DFT results

* Ti3C2Si (space group P6_3/mmc): WC V/N 12 Å³/atom; vs measured: volume 11.96 Å³/atom (diffraction)
* Bi2Se3 (space group P21/m), -3% biaxial strain in the (100) plane: r²SCAN V/N 31 Å³/atom; vs measured: unstrained Bi2Se3 (R-3m): volume 28.38 Å³/atom (diffraction)
* Mn2AlGe (space group I4mm), +1% [110] uniaxial strain: SevenNet-l3i5 (machine-learned potential) V/N 14 Å³/atom
* In5AlP4Sb2 (space group P3m1): SevenNet-l3i5 (machine-learned potential) V/N 29 Å³/atom
* GaAlIn2SbAs3 (space group Pmm2): HSE V/N 27 Å³/atom
* PbHgS2 (space group P3m1): LDA V/N 28 Å³/atom
* NaLaVO4 (space group P4/nmm): r²SCAN (remark: not the ground state) V/N 13 Å³/atom
* FeCoNiPt (space group Pmmm): GGA-PBEsol V/N 12 Å³/atom
* HgZn3S3Te (space group R3m), -0.8% [1-100] uniaxial strain: HSE V/N 23 Å³/atom
* Sr2Ni2Si5Ge (space group Amm2), under 4 GPa: HSE V/N 17 Å³/atom
* Y4S4TeSe (space group C2/m): r2SCAN+D3(BJ) V/N 29 Å³/atom
* Ca4H6BrCl (space group C2/m): r²SCAN V/N 15 Å³/atom
* ordered Ba2Zn0.5Cd0.5 (space group Cmmm): GGA-PBEsol V/N 42 Å³/atom
* SrRhFeB2 (space group I-4m2): GGA-PBEsol V/N 15 Å³/atom
* K2Na2MgZn3P4 (space group Fmm2): r2SCAN+D4 V/N 21 Å³/atom
* lanthanum yttrium oxide (space group R-3): r²SCAN V/N 16 Å³/atom